According to SevenNet-l3i5 (machine-learned potential), Ta5V2C6Si (space group R3m) has a formation energy from the elements of -0.58 eV per atom.
In experiments on unstrained LiTaO3 (R3c), the band gap is 4.7 eV. According to GLLB-SC, ferroelectric lithium tantalate (space group R3c) ((0001)-plane biaxial strain: +3.6%) has a computed bandgap of 6.11 eV.
According to PBE+U, Li2V3NbO8 (lithium vanadium niobium oxide) (space group Cc) has a formation energy from the elements of -2.66 eV per atom.
According to PET-OMat-S (machine-learned potential), Y3ScRh4 intermetallic (space group Im-3m) has a lowest Γ-point phonon frequency excluding acoustic modes (imaginary reported as negative) of 75.20 cm^-1.
According to DFT (PBE), Ta2Se8I (space group I422) (+1.6% biaxial strain in the (001) plane, other dimensions held) has a mean NN distance of 2.547 Å, a shortest I–neighbor distance in the first coordination shell of 3.389 Å and a d_max from I to its first coordination shell of 3.389 Å.
At the DFT (PBE) level, CuPt-ordered InGaAs2 (space group R3m) (+0.5% biaxial strain in the (0001) plane) shows an energy relative to the unstrained structure of 0.476 meV per atom and a mean in-plane stress (negative in compression) of 0.567 GPa.
According to PET-OMat-S (machine-learned potential), ordered Sc0.5In0.5N (space group C2/m) has a formation energy from the elements of -0.81 eV per atom.
At the MACE-MPA-0 (machine-learned potential) level, Nb4As2O (space group P-6m2) shows a lowest Γ-point phonon frequency excluding acoustic modes (imaginary reported as negative) of -29.61 cm^-1.
As measured, unstrained GaN (P63mc) has a highest zone-centre phonon of 692 cm⁻¹ (300 K, inelastic x-ray scattering). According to PET-MAD-S 1.6 (machine-learned potential), wurtzite GaN (space group P63mc) (+1.5% biaxial strain in the (11-20) plane) (remark: without LO-TO splitting) has a highest Γ-point phonon frequency of 656 cm^-1.
At the r2SCAN meta-GGA level, Ca4PBiO (space group I4mm) (remark: without LO-TO splitting) shows a highest Γ-point phonon frequency of 378 cm^-1.
In the lab, GaP (F-43m) shows a Poisson's ratio of 0.31 (single crystal), a Vickers hardness of 940 kgf/mm² (sphalerite, 50 g load, square pyramid), a longitudinal speed of sound of 6.32 km/s (298 K), a transverse speed of sound of 3.75 km/s and a Debye temperature of 446 K (sphalerite). According to TPSS, zinc-blende GaP (space group F-43m) has a ν_VRH of 0.228, an empirical Vickers hardness estimate of 7.959 GPa, a polycrystalline P-wave velocity of 6.071 km s⁻¹, a polycrystalline shear wave velocity of 3.604 km s⁻¹ and a Debye temperature derived from elastic moduli of 433.4 K.
When PbSnO3 (Fd-3m) is measured, the volume is 15.39 Å³/atom (diffraction). At the PET-OMAD-S+D3(BJ) (machine-learned potential) level, PbSnO3 (lead metastannate) (space group Imma) shows a cell volume per atom of 13.2 A^3/atom.